Simulation summary

Task: estimate the rVV10 result for Bi substituting for Hf in SnHfSe3 (space group P-1) (1 in 6).
Answer: cell length a 3.971 angstrom, b-axis length 7.385 angstrom, unit-cell edge length c 9.595 angstrom, doped-site bond distance d_avg, averaged over the 6 nearest neighbours 2.982 angstrom and volumetric strain based on volume per atom 1.153 %

Q: What does r²SCAN+rVV10 give for PtSn₂Se₆ (space group P3̄1m)?
A: The cell length a is 6.546 angstrom, the unit-cell edge length c is 6.126 angstrom, the crystal density is 6.619 g/cc, the average nearest-neighbor distance ⟨dNN⟩ is 2.562 angstrom and the mean separation ⟨d⟩ between tin and its 6 closest neighbors is 2.709 angstrom.

Task: estimate the DFT-PBEsol result for Fe₄LuGe₂ (space group P4₂/mnm).
Answer: cell length a 7.033 angstrom, unit-cell edge length c 3.755 angstrom, crystal density 9.721 g/cc, average nearest-neighbor distance ⟨dNN⟩ 2.402 angstrom and smallest interatomic separation 2.321 angstrom
In the lab, it shows a = 7.199, c = 3.866 Å (polycrystal, 60 K, neutron powder diffraction).

Task: estimate the hybrid DFT (HSE06) result for Bi₂Ge₃O₉ (space group P6₃/m).
Answer: cell length a 7.048 angstrom and unit-cell edge length c 10.02 angstrom
Experiment gives it a = 7.006, c = 9.786 Å (diffraction).